Simulation summary

compound; space group; system; measured; method; remark; result
YScN2(110) surface; P4/mmm, tetragonal; 4.7 Å slab; -; DFT-PBE; -; "avg. NN distance rNN 2.195 Å; separation of the film's two opposite outermost atomic planes 2.442 Å; minimum distance between any two atoms 2.058 Å"
ScBi2GaO6; R3, rhombohedral; Pb(Bi) defect (site 1 of 2), 1 out of 8; -; DFT-PBE; doubtful: it includes the strain energy of another functional's geometry; ΔE_sub 1.2 eV
LuScTa2O8; P2, monoclinic; neutral V(Ta) defect (site 1 of 2), cell size N_atoms = 24; -; DFT-PBEsol; -; "calculated width of the largest electronic gap close to EF 3.244 eV; calculated occupied-unoccupied gap 0.000 eV"
MoSeTe; R3m, rhombohedral; 2D slab, 3L; -; optB86b-vdW; doubtful; ionization energy 5.6 eV
GaAlNP; P3m1; (11-20) surface, 5.2 Å film; -; HSEsol; -; electron affinity 3.9 eV
ZnGeCSe; I2_12_12_1, orthorhombic; Ga(Ge) defect, (100) biaxial strain ε∥ = +3% (ordered-cell indexing), 12.5% Ga; -; DFT-PBEsol; -; "cell length a 4.741 Å; b 5.256 Å; unit cell dimension c 10.92 Å; volume change per atom -0.149 %"
Na2PdC2(11-20) surface; P-3m1, trigonal; 4.5 Å slab; bulk Na2PdC2 (P-3m1): smallest direct gap 2.09 eV (powder, diffuse reflectance); DFT (LDA); -; calculated Eg^dir 1.309 eV
SnS(010) surface; Pnma, orthorhombic; 4.0 Å slab; SnS (Pnma): ionisation energy 4.71 eV (single crystal, 300 K, XPS); DFT-PBEsol; -; ionization energy 5.2 eV